{"compound": "zinc-blende gallium phosphide", "space_group": "F-43m", "system": "at 1 GPa", "experiment": "GaP (zincblende, F-43m) at ambient pressure: band gap 2.25 eV (indirect)", "method": "revPBE", "computed energy gap [eV]": 1.56}
{"compound": "GaAl2BN4", "space_group": "I-42m", "method": "r²SCAN", "computed energy gap [eV]": 3.62}
{"compound": "antifluorite Li2S", "space_group": "Fm-3m", "system": "-3% uniaxial strain along [111], other dimensions held", "method": "GGA-PBEsol", "computed energy gap [eV]": 3.09}
{"compound": "LaGa2", "space_group": "P6/mmm", "system": "on the lattice of YGa2", "experiment": "unstrained LaGa2 (P6/mmm): band gap 0 eV (a metal, no gap)", "method": "PBE+rVV10L", "computed energy gap [eV]": 0.00}
{"compound": "tetragonal PbTiO3", "space_group": "P4mm", "system": "-2.4% biaxial strain in the (001) plane", "method": "GW (G0W0 from PBE)", "computed energy gap [eV]": 3.66}
{"compound": "cadmium chloride", "space_group": "R-3m", "experiment": "band gap 6.4 eV (single crystal, near-normal-incidence reflectance)", "method": "PBE+D4", "computed energy gap [eV]": 3.25}
{"compound": "antifluorite sodium sulfide", "system": "+2% biaxial strain in the (001) plane", "method": "HSE06@PBE", "computed energy gap [eV]": 3.35}
{"compound": "zinc-blende ZnSe", "space_group": "F-43m", "system": "at 0.5 GPa", "experiment": "ZnSe (F-43m) at ambient pressure: band gap 2.8 eV (0 K)", "method": "GW (G0W0 from PBE)", "computed energy gap [eV]": 2.42}
{"compound": "O3-NaScO2", "method": "r²SCAN", "computed energy gap [eV]": 4.61}
{"compound": "boron antimonide", "space_group": "F-43m", "method": "GW (G0W0 from PBE)", "computed energy gap [eV]": 1.13}
{"compound": "rock-salt strontium sulfide", "system": "-1% uniaxial strain along [001]", "experiment": "unstrained SrS (Fm-3m): band gap 4.1 eV (298 K)", "method": "LAK", "computed energy gap [eV]": 3.12}
{"compound": "cubic boron nitride", "system": "+1.5% uniaxial strain along [110]", "experiment": "unstrained BN (zincblende, F-43m): band gap 6.4 eV (300 K, indirect)", "method": "mBJ", "computed energy gap [eV]": 5.59}
{"compound": "ordered Zn0.5Hg0.5S", "space_group": "P-4m2", "method": "GGA-PBEsol", "computed energy gap [eV]": 0.44}
{"compound": "Ni2TlS2", "space_group": "I4/mmm", "experiment": "band gap 0 eV (a metal, no gap)", "method": "GGA-PBEsol", "computed energy gap [eV]": 0.00}
{"compound": "Al3N2As", "space_group": "P3m1", "method": "WC", "computed energy gap [eV]": 0.00}
{"compound": "rock-salt potassium fluoride", "experiment": "band gap 10.8 eV", "method": "GGA-PBEsol", "computed energy gap [eV]": 6.19}
{"compound": "CaHgZnTe3", "space_group": "P3m1", "method": "HSE06@PBE", "computed energy gap [eV]": 1.15}
{"compound": "RuAgPt2", "space_group": "P3m1", "method": "r²SCAN", "computed energy gap [eV]": 0.00}
{"compound": "calcium magnesium nitride", "space_group": "P-3m1", "system": "-2.4% biaxial strain in the (0001) plane, other dimensions held", "experiment": "unstrained CaMg2N2 (trigonal P-3m1): band gap 3.2 eV (powder, 300 K, diffuse reflectance)", "method": "HSE06", "computed energy gap [eV]": 3.62}
{"compound": "SrNi2Ge2", "space_group": "I4/mmm", "experiment": "band gap 0 eV (ThCr2Si2 type, a metal, no gap)", "method": "LDA", "computed energy gap [eV]": 0.00}
{"compound": "ordered Cd0.5Zn0.5Se", "space_group": "R3m", "experiment": "Cd0.5Zn0.5Se (alloy, F-43m): band gap 2.1 eV (experimental value quoted from Adachi's 2009 compilation)", "method": "r2SCAN+D3(BJ)", "computed energy gap [eV]": 1.24}
{"compound": "AlWMoNi", "space_group": "F-43m", "method": "GGA-PBE", "computed energy gap [eV]": 0.00}
{"compound": "zinc-blende silicon carbide", "system": "-1% uniaxial strain along [001]", "experiment": "unstrained SiC (β (cubic, 3C), F-43m): band gap 2.3 eV", "method": "HSE06@PBE", "computed energy gap [eV]": 2.12}
{"compound": "InAl2P3", "space_group": "I-4m2", "method": "GW (G0W0 from PBE)", "computed energy gap [eV]": 2.23}
{"compound": "platinum", "space_group": "Fm-3m", "experiment": "band gap 0 eV (a metal, no gap)", "method": "LDA", "computed energy gap [eV]": 0.00}
{"compound": "lead metaantimonate", "space_group": "P-31m", "system": "+2% biaxial strain in the (0001) plane", "experiment": "PbSb2O6 (P-31m): optical gap 3.54 eV (taking the edge as indirect, at an unstated temperature, by diffuse reflectance, on a powder)", "method": "HSE06@PBE", "computed energy gap [eV]": 2.76}
{"compound": "body-centered cubic molybdenum", "system": "+1.6% biaxial strain in the (001) plane, other dimensions held", "experiment": "unstrained Mo (Im-3m): band gap 0 eV (a metal, no gap)", "method": "r²SCAN", "computed energy gap [eV]": 0.00}
{"compound": "InAl2N3", "space_group": "I-4m2", "method": "HSE06@PBE", "computed energy gap [eV]": 2.93}
{"compound": "β-lithium antimonide", "system": "-1.6% uniaxial strain along [110]", "experiment": "unstrained Li3Sb (β, Fm-3m): band gap 1.25 eV", "method": "GW (G0W0 from PBEsol)", "computed energy gap [eV]": 1.23}
{"compound": "sphalerite-type cadmium telluride", "system": "+1.5% biaxial strain in the (001) plane", "experiment": "unstrained CdTe (F-43m): band gap 1.45 eV (298 K)", "method": "RPBE", "computed energy gap [eV]": 0.73}
{"compound": "TiPtSi", "space_group": "F-43m", "system": "on the lattice of HfPtSi", "method": "GW (G0W0 from PBE)", "computed energy gap [eV]": 1.18}
{"compound": "Cu3AlGa2O6", "space_group": "C2/m", "method": "revTPSS", "computed energy gap [eV]": 1.28}